Calculated properties

Compound; Symmetry; Case; Functional; Remark; Result; observed
Pt4CrV; Pmmm; uniaxial strain ∥ [010]: +3%; GGA-PBEsol; -; "mean density of states in a window of roughly ±0.2 eV centred on E_F 0.760 states/eV per atom; spin polarisation of the electronic states near the Fermi level 11.03 %; maximum site-projected spin moment 0.848 Bohr magnetons; energy relative to the unstrained structure 9.423 meV atom⁻¹; uniaxial tensile stress (negative in compression) 7.318 GPa"; -
Pt3Ta2; I4/mmm; -; HSE; -; "mean density of states in a window of roughly ±0.2 eV centred on E_F 0.469 states/eV per atom; modulus of rigidity (Hill average) 118.1 GPa; Young's modulus (Voigt–Reuss–Hill average) 307.4 GPa; c11 481.6 GPa; c12 101.7 GPa; c13 181.3 GPa"; -
AuTi3; I4/mmm; in the Ti3Cu lattice; r²SCAN; -; "mean density of states in a window of roughly ±0.2 eV centred on E_F 1.207 states/eV per atom; direction-averaged Drude plasma frequency 3.972 eV; ab-plane unscreened plasma frequency 4.383 eV; intraband plasma energy for polarisation parallel to the c axis 2.984 eV; mean ρ_0 × λ over crystal directions 9.311 10⁻¹⁶ Ω m²; (ρλ)_ab 8.069 10⁻¹⁶ Ω m²"; -
TaSi; Pnma; uniaxial strain ∥ [001]: -0.5%; HSEsol+SOC; -; "mean density of states in a window of roughly ±0.2 eV centred on E_F 0.405 states/eV per atom; energy relative to the unstrained structure 0.452 meV atom⁻¹; uniaxial tensile stress (negative in compression) -1.884 GPa"; -
AgCuBa2; R3m; -; HSE; -; "mean density of states in a window of roughly ±0.2 eV centred on E_F 0.593 states/eV per atom; avg. Fermi velocity v_F 4.367 10⁵ m/s"; -
vanadium(IV) oxide; Pnnm; in the MnO2 lattice; LDA; -; "mean density of states in a window of roughly ±0.2 eV centred on E_F 0.521 states/eV per atom; spin polarisation of the electronic states near the Fermi level 81.16 %; maximum site-projected spin moment 1.086 Bohr magnetons"; -
cubic rhenium(VI) oxide; Pm-3m; under uniaxial strain of +1.5% in the [111] direction, other dimensions fixed; r²SCAN; -; "mean density of states in a window of roughly ±0.2 eV centred on E_F 0.220 states/eV per atom; avg. Fermi velocity v_F 8.725 10⁵ m/s; direction-averaged Drude plasma frequency 5.782 eV; ab-plane unscreened plasma frequency 5.753 eV; intraband plasma energy for polarisation parallel to the c axis 5.838 eV; mean ρ_0 × λ over crystal directions 13.14 10⁻¹⁶ Ω m²"; "ReO3 (Pm-3m): plasma energy = 5.5 eV (by Drude analysis of optical data, on a bulk sample); unstrained ReO3 (Pm-3m): plasma energy = 5.5 eV"
TiW2Si2C5; R3m; uniaxial strain ∥ [0001]: +2%; HSE12s+SOC; -; mean density of states in a window of roughly ±0.2 eV centred on E_F 0.276 states/eV per atom; -
WVS2Se2; Cm; in the MoWS2Se2 lattice; optB88-vdW; -; mean density of states in a window of roughly ±0.2 eV centred on E_F 0.538 states/eV per atom; -
AlNb; Fd-3m; -; LDA; -; mean density of states in a window of roughly ±0.2 eV centred on E_F 0.827 states/eV per atom; -
Al2GaFe3; P4/mmm; ε_biax = -2.4% in the (001) plane; r²SCAN; doubtful: it relaxed to a cell whose proportions differ from the given one's by over 8%; "mean density of states in a window of roughly ±0.2 eV centred on E_F 0.992 states/eV per atom; spin polarisation of the electronic states near the Fermi level -67.19 %; maximum site-projected spin moment 2.251 Bohr magnetons; energy relative to the unstrained structure 48.69 meV atom⁻¹; mean biaxial stress (tension positive) -10.49 GPa"; -
Al2Ag2La; I4/mmm; uniaxial strain ∥ [110]: +2%; LDA; -; "mean density of states in a window of roughly ±0.2 eV centred on E_F 0.605 states/eV per atom; energy relative to the unstrained structure 1.625 meV atom⁻¹; uniaxial tensile stress (negative in compression) 1.298 GPa"; -
tantalum(II) oxide; R-3m; -; vdW-DF2; -; "mean density of states in a window of roughly ±0.2 eV centred on E_F 0.471 states/eV per atom; avg. Fermi velocity v_F 7.108 10⁵ m/s"; -
CuNiCaLa; Amm2; -; SCAN; -; mean density of states in a window of roughly ±0.2 eV centred on E_F 0.709 states/eV per atom; -
titanium diantimonide; I4/mmm; -; r²SCAN; -; "mean density of states in a window of roughly ±0.2 eV centred on E_F 0.629 states/eV per atom; avg. Fermi velocity v_F 5.283 10⁵ m/s; direction-averaged Drude plasma frequency 5.324 eV; ab-plane unscreened plasma frequency 5.428 eV; intraband plasma energy for polarisation parallel to the c axis 5.110 eV; mean ρ_0 × λ over crystal directions 11.52 10⁻¹⁶ Ω m²"; -
AlZn2Ag3; Cmmm; -; HSE; -; mean density of states in a window of roughly ±0.2 eV centred on E_F 0.166 states/eV per atom; -
hexagonal FeInO3; -; -; LDA; not the ground state; "mean density of states in a window of roughly ±0.2 eV centred on E_F 0.765 states/eV per atom; spin polarisation of the electronic states near the Fermi level -65.68 %; maximum site-projected spin moment 2.411 Bohr magnetons"; -
VCuRh2; Fm-3m; -; vdW-DF-cx; doubtful: the average over energy may be far from the value at the Fermi level itself, and can even change the other way; mean density of states in a window of roughly ±0.2 eV centred on E_F 0.438 states/eV per atom; -
laitakarite (Bi4Se2S); -; at p = 3 GPa; HSE06+D3(BJ); -; mean density of states in a window of roughly ±0.2 eV centred on E_F 0.060 states/eV per atom; -
NiRh2MgC; P4/mmm; (110)-plane biaxial strain: -2.4%, cell clamped out of plane; HSE; -; "mean density of states in a window of roughly ±0.2 eV centred on E_F 0.073 states/eV per atom; energy relative to the unstrained structure 22.80 meV atom⁻¹; mean biaxial stress (tension positive) -13.31 GPa"; -
SnIn3Au2; R3m; -; GGA-PBEsol; -; "mean density of states in a window of roughly ±0.2 eV centred on E_F 0.358 states/eV per atom; modulus of rigidity (Hill average) 20.97 GPa; Young's modulus (Voigt–Reuss–Hill average) 57.40 GPa; c11 102.0 GPa; c12 60.97 GPa; c13 57.37 GPa"; -
CsCl-type ruthenium monoaluminide; -; ε_biax = +1% in the (110) plane; LDA; -; "mean density of states in a window of roughly ±0.2 eV centred on E_F 0.772 states/eV per atom; avg. Fermi velocity v_F 5.705 10⁵ m/s; direction-averaged Drude plasma frequency 7.907 eV; mean ρ_0 × λ over crystal directions 5.515 10⁻¹⁶ Ω m²; energy relative to the unstrained structure 3.442 meV atom⁻¹; mean biaxial stress (tension positive) 4.257 GPa"; -
Sc2GeS; R-3m; on the lattice of Sc2SiS; MS-B86bl; -; "mean density of states in a window of roughly ±0.2 eV centred on E_F 0.276 states/eV per atom; avg. Fermi velocity v_F 4.808 10⁵ m/s"; -
Al2GaZnAg; I4mm; in the MgZnGaAl2 lattice; GGA-PBEsol; -; "mean density of states in a window of roughly ±0.2 eV centred on E_F 0.302 states/eV per atom; direction-averaged Drude plasma frequency 6.302 eV; ab-plane unscreened plasma frequency 6.854 eV; intraband plasma energy for polarisation parallel to the c axis 5.016 eV; mean ρ_0 × λ over crystal directions 12.24 10⁻¹⁶ Ω m²; (ρλ)_ab 10.68 10⁻¹⁶ Ω m²"; -